DFT results

1. Ag4BC (#123): r²SCAN (remark: doubtful: the cell and its end members may not have kept one structure) enthalpy of mixing ΔH_mix from the Fm-3m end members Ag2B and Ag2C -3.808 meV atom⁻¹
2. Pb4MgS3Se2 (#107): r2SCAN+rVV10 E_f -0.8 eV atom⁻¹
3. DyIrSi3 (#107): r²SCAN magnetic moment per atom 0.9 Bohr magnetons per atom
4. 4H-GaSe, -1% [11-20] uniaxial strain: PBEsol+D3 calculated minimum direct band gap 0.870 eV [expt.: GaSe (P63mc): band gap = 2.3 eV (film, 3 layers, 77 K, scanning tunnelling spectroscopy)]
5. Mn2GeSe4 (#121): evGW@r2SCAN calculated minimum direct band gap 2.755 eV
6. LuCoIrGe2 (#119), (001) biaxial strain, ε = -0.75%: r²SCAN strain component in the direction normal to (001) 0.606 %
7. CaSnCl4 (#12): HSEsol calculated minimum direct band gap 3.853 eV
8. HfTiZnIn (#99), (001) biaxial strain, ε = +1.2%: r²SCAN average DOS within approximately ±0.2 eV of the Fermi level 0.945 states/eV per atom, average vF 2.572 10⁵ m/s, E_strained − E_unstrained 1.904 meV atom⁻¹, mean in-plane stress σ∥ (positive = tensile) 1.173 GPa
9. ZrTiTe4 (P2/m), +1.8% shear strain between [010] and [100]: LDA (VWN) (remark: doubtful) average DOS within approximately ±0.2 eV of the Fermi level 0.378 states/eV per atom
10. Ta3NbW2Cu2 (#25): GGA-PBEsol elastic-constant Debye temperature TD 278.3 K
11. InGa2Al3As4BiSb (Cm): optB86b-vdW (remark: doubtful: it includes the strain energy of another functional's geometry) enthalpy of mixing ΔH_mix from the Cm end members InGa2Al3As4Sb2 and InGa2Al3As4Bi2 2.972 meV atom⁻¹
12. Cd6Te3S2Se (Cm): SevenNet-0 (machine-learned potential) Voigt–Reuss–Hill shear modulus 10.21 GPa, Hill-averaged Young's modulus 28.08 GPa, highest Γ-point phonon frequency of the simulation cell 220.8 cm-1, enthalpy of mixing ΔH_mix from the P31m end members Cd6S5Se and Cd6Te5Se 13.51 meV atom⁻¹, Poisson's ratio (Voigt–Reuss–Hill average) 0.375, longitudinal wave velocity of the polycrystalline aggregate 3.122 km s⁻¹
13. Ir3NiSi2 (#115): PET-OMat-S (machine-learned potential) Voigt–Reuss–Hill shear modulus 61.82 GPa, Hill-averaged Young's modulus 169.9 GPa, elastic stiffness c11 299.6 GPa, elastic stiffness c12 223.8 GPa, elastic stiffness c13 148.8 GPa, elastic stiffness c33 381.9 GPa
14. AlB4N5 (I-4), at 4 GPa: r²SCAN volume change -1.150 %
15. RbLaO2 (#194): r²SCAN volume per atom 20 Å³ per atom [expt.: RbLaO2 (R-3m): volume = 19.82 Å³/atom (diffraction)]
16. CdPbP2 (#122), lattice fixed to that of CdGeP2: r²SCAN calculated E_gap 0.3 eV
17. Bi2O2S (P-3m1), +1% biaxial strain in the (0001) plane: TASK calculated E_gap 2.6 eV
18. Na2ThAs2 (P-3m1), -1.2% biaxial strain in the (11-20) plane: HSE calculated E_gap 1.8 eV
19. MoGeSi (#107): HISS bulk modulus 220 GPa
20. AlGeP (#156): GGA-PBEsol E_f -0.3 eV atom⁻¹
21. TiFeCoSi (#216), (001) biaxial strain, ε = +0.75%: LDA (remark: doubtful: the smearing may have much effect on the result) magnetic moment per atom 0.2 Bohr magnetons per atom [expt.: unstrained TiFeCoSi (F-43m): saturation moment per atom = 0.3108 μB (magnetometry)]
22. Mn2B (#140), +2% (100) biaxial strain, out-of-plane dimension fixed: HSE calculated E_gap 0.0 eV [expt.: unstrained Mn2B (phase not stated): band gap = 0 eV (a metal, no gap)]
23. ZrTi2InC (#123): HSE volume per atom 16 Å³ per atom
24. Pb4STe3 (C2/m), +1.5% uniaxial strain along [010]: GGA-PBEsol E_strained − E_unstrained 1.081 meV atom⁻¹, uniaxial stress (+ tensile, − compressive) 0.744 GPa
25. Nb2MoRu4Ag (P4/mmm): MACE-MPA-0 (machine-learned potential) E_f 0.0 eV atom⁻¹
26. AgCuAl2Se4 (#121): GGA-PBEsol bulk modulus 68 GPa
27. CsRb4ICl4 (#44): GGA-PBEsol bulk modulus 14 GPa
28. AgZn3 (#139): r²SCAN (remark: doubtful) average vF 10.97 10⁵ m/s
29. Mg2Sc (#227): HSE (remark: without LO-TO splitting) ω_max(Γ) 391 cm-1
30. W3VSe4Te4 (#25): rVV10 average DOS within approximately ±0.4 eV of the Fermi level 0.347 states/eV per atom
31. CaPtSn (P4/nmm): vdW-DF3-opt2 calculated E_gap 0.0 eV
32. Ba3MgAg2 (#123): HSE (remark: without LO-TO splitting) ω_max(Γ) 142 cm-1